DFT results

According to GGA-PBEsol, TlSbPBr in R3m (+0.8% biaxial strain in the (0001) plane) has a length of lattice vector a of 4.004 angstrom, a lattice parameter c of 23.84 angstrom, a mass per unit volume of 6.575 g cm⁻³, an avg. NN distance r_NN of 2.886 angstrom, a distance from thallium to the closest atom in its first coordination shell of 3.099 angstrom and a longest Tl–neighbour distance in the first coordination sphere of 3.168 angstrom.

According to r²SCAN, BiFeO3 in R3m (at 12 GPa) (remark: doubtful) has a magnetization M of 0.69 μ_B/atom. Experimentally, BiFeO3 (perovskite) has a saturation moment per atom of 0.01 μB (in a saturating field, 5 K, weak ferromagnetism of canted antiferromagnet, epitaxial film, SQUID magnetometry).

According to HSE, fluorite cerium dioxide has a calculated smallest valence-to-conduction band gap at the same k-point of 3.631 eV. Experimentally, CeO2 (Fm-3m) has a smallest direct gap of 3.27 eV (cubic fluorite, powder, UV-vis absorption).

According to HSE06@PBE, potassium beryllium antimonide (KBeSb) in No. 186 has a calculated electronic band gap of 1.18 eV.

At the PET-MAD-S 1.6 (machine-learned potential) level, NiAs-type SnPt in No. 194 (uniaxially strained by -0.5% along [0001]) shows a volume per atom of 20.2 A^3/atom. In experiments on unstrained SnPt (P63/mmc), the volume is 19.81 Å³/atom (diffraction).

According to GGA-PBEsol, ε-TiH2 in I4/mmm has an elastic stiffness c13 of 127.1 GPa, an elastic stiffness c33 of 169.6 GPa, an elastic stiffness c44 of 21.03 GPa, a Hill-averaged Poisson ratio of 0.420, an isotropic aggregate V_P of 6.827 km/s and a polycrystalline transverse sound velocity of 2.542 km/s.

At the GGA-PBEsol level, a nanosheet of Sb2SeTe2 (remark: doubtful) shows an ionization potential (IP) of 4.96 eV.

At the r2SCAN+rVV10 level, AlB2N3 in No. 42 (at a pressure of 2 GPa) shows a length of lattice vector a of 6.093 angstrom, a b of 8.119 angstrom, a lattice parameter c of 4.655 angstrom, a mass per unit volume of 2.614 g cm⁻³, an avg. NN distance r_NN of 1.508 angstrom and a distance from aluminum to the closest atom in its first coordination shell of 1.778 angstrom.

According to GGA-PBE, VCo3 in I4/mmm has a DOS within ~0.2 eV of E_F of 1.068 states/eV per atom, an average Fermi velocity of 2.497 10⁵ m/s, a spin polarisation near the Fermi level of -38.97 % and a highest spin moment of any atom of 1.114 μB.

At the GGA-PBE level, the Gd-Y-Bi compound GdYBi2 in No. 166 shows a highest spin moment of any atom of 6.764 μB.

According to revPBE, sodium magnesium arsenide (NaMgAs) in No. 129 has a volume per atom of 24.4 A^3/atom. As measured, it has a volume of 23.26 Å³/atom (diffraction).

At the MACE-MPA-0 (machine-learned potential) level, Sn2RbPCl6 in No. 123 (-2.4% biaxial strain parallel to (100)) shows a volume per atom of 31.5 A^3/atom.

At the PBE0 level, Sr3ZrSn2O9 in P-3m1 shows a calculated electronic band gap of 5.22 eV.

According to PET-OMAD-S (machine-learned potential), In4GaSb5 in Imm2 (-2.4% uniaxial strain along [001]) has a volume per atom of 33.1 A^3/atom.

At the GGA-PBE level, diplatinum silicide in No. 194 (at a pressure of 10 GPa) shows a DOS within ~0.2 eV of E_F of 0.423 states/eV per atom.

According to PET-OMAD-S (machine-learned potential), CuBS2 in I-42d has a volume per atom of 13.8 A^3/atom.